HSEsol predicts that H6 Ir1 Li3 (#162) has a volume of 10.1 Å³ per atom.
DFT (r2SCAN) gives ordered FeGa1.5Al2.5 (#57) a volume of 14.9 Å³ per atom.
DFT (r2SCAN) predicts that As1 O5 V1 (#62) has a volume of 13.0 Å³ per atom. Experiment gives As1 O5 V1 (P21/c) a volume of 11.92 Å³/atom (298 K, diffraction).
r²SCAN+rVV10 gives O4 S1 Si1 (#1) a volume of 17.0 Å³ per atom.
r²SCAN+rVV10 gives Mg1 Sb4 Te4 (#166) a volume of 31.9 Å³ per atom.
r²SCAN+rVV10 predicts that Bi1 In1 Sn2 (#59) has a volume of 36.5 Å³ per atom.
r²SCAN+rVV10 gives Bi2 O5 S1 (#9) a volume of 13.9 Å³ per atom.
HSEsol gives Ba1 O9 Sr2 Tc3 (#139) a volume of 12.2 Å³ per atom.
r²SCAN+rVV10 predicts that Sc2Sn3N4 (P3m1) has a volume of 15.0 Å³ per atom.
DFT (r2SCAN) gives Fe4 Mn3 Pd1 (#99) a volume of 13.3 Å³ per atom.
DFT (r2SCAN) gives La1 Mg1 O4 Y1 (#19) a volume of 13.4 Å³ per atom.
r²SCAN+U predicts that Co1 La1 O3 (#2) has a volume of 11.5 Å³ per atom. Experimentally, Co1 La1 O3 (Pm-3m) has a volume of 11.15 Å³/atom (diffraction).
DFT (r2SCAN) predicts that Cu1 Li1 O2 Sr1 (#91) has a volume of 14.2 Å³ per atom.
r²SCAN+rVV10 predicts that C15 HfCr2 has a volume of 14.5 Å³ per atom.
r²SCAN+U predicts that Nb1 Ni2 O6 Sc1 (#146) has a volume of 10.9 Å³ per atom.
DFT (r2SCAN) predicts that Cu6 In9 O20 W5 (#2) (no spin) has a volume of 13.5 Å³ per atom.
DFT (r2SCAN) gives Ca1 Cu4 O3 (#2) a volume of 13.3 Å³ per atom.
DFT (r2SCAN) gives C1 Nb3 Ti2 (#2) a volume of 15.6 Å³ per atom.
r²SCAN+U gives Mn4 O5 Zn1 (#87) a volume of 10.7 Å³ per atom.
DFT (r2SCAN) predicts that Al3NbO6 (C2/m) has a volume of 10.1 Å³ per atom.
DFT (r2SCAN) gives Ag2 Cr1 Si1 (#139) a volume of 16.0 Å³ per atom.
r²SCAN+rVV10 predicts that O3 Rh1 Y1 (#62) has a volume of 11.3 Å³ per atom.
DFT (r2SCAN) predicts that Mg5Si2O8F2 (P21/c) has a volume of 10.4 Å³ per atom. As measured, it has a volume of 10.29 Å³/atom (296 K, diffraction).
DFT (r2SCAN) gives Br1 O7 Sc1 Se1 (#143) a volume of 16.3 Å³ per atom.